First-principles data

formula	symmetry	system	method	volume [Å³/atom]	observed
Au2NiGa	P4/mmm	-	DFT-r2SCAN	15.0	-
NbIr3	Pm-3m	+3% uniaxial strain along [111]	WC	15.0	unstrained NbIr3 (Pm-3m): volume = 14.75 Å³/atom (diffraction)
GaCu2Zr	Fm-3m	-0.75% uniaxial strain along [111]	DFT-HSE06	14.9	-
Ga2ZnSiN4	I-42m	-	PET-OMat-S (machine-learned potential)	11.1	-
Mg3S2Se	Cc	-	DFT-r2SCAN	23.8	-
ScSbS2	P1	-	DFT-PBEsol	24.0	-
GaInCuAuTe4	I-4	-	PET-OMAD-S (machine-learned potential)	29.7	-
CoBiTe	Pmn21	-	DFT (LDA)	21.5	-
AlIn2Ir2	C2/m	-	N12	17.4	-
HfLa2N	Immm	-	DFT-r2SCAN	26.0	-
PbZrCaSrO6	R3	+1.6% uniaxial strain along [1-100]	DFT-r2SCAN	14.1	-
Ca4N2ClI	R-3m	-	PET-OMat-S (machine-learned potential)	21.3	-
In2Br4ICl	Cm	-	MACE-MPA-0+D3(BJ) (machine-learned potential)	32.0	-
NiCoHfSi3	R3m	at 2 GPa	DFT-HSE06	14.2	-
Al2NP	R3m	-	DFT-r2SCAN	15.1	-
Ag3Al2GaSe6	C2	-	DFT-PBEsol	24.1	-